Computed values

We ran r2SCAN on NbTl$_{3}$O$_{4}$ (Imm2) and found that its calculated smallest direct gap is 3.264 eV.
We ran r2SCAN on ordered SnS$_{0.25}$Te$_{0.75}$ (C2/m) (on the lattice of Pb4STe3) and found that its calculated smallest direct gap is 0.271 eV.
We ran RS-DDH on SnSc$_{2}$SiO$_{7}$ (Cm) and found that its calculated smallest direct gap is 7.037 eV.
In the lab, unstrained ZnTe (F-43m) shows a band gap of 2.26 eV. When zinc telluride (-1.2% uniaxial strain along [110]) is calculated with LDA+SOC, the calculated smallest direct gap is 0.751 eV.
We ran GW (G0W0 from r²SCAN) on Zn$_{3}$S$_{2}$Se (Cmc2$_{1}$) and found that its calculated smallest direct gap is 3.313 eV.
When Ca$_{2}$AsPS$_{6}$ (R3) is calculated with rev-vdW-DF2, the calculated smallest direct gap is 2.217 eV.
We ran N12 on P2SSe2 (R-3m) and found that its calculated smallest direct gap is 0.366 eV.
Measurements on Al0.5In0.5N (alloy, wurtzite, P63mc) find an optical gap of 2.56 eV (film, sputtered on sapphire, degenerate n-type 10^20-10^21 cm-3, Burstein-Moss shifted). When InAlN2 (I-42d) (-1% uniaxial strain along [001]) is calculated with PBEsol, the calculated smallest direct gap is 1.321 eV.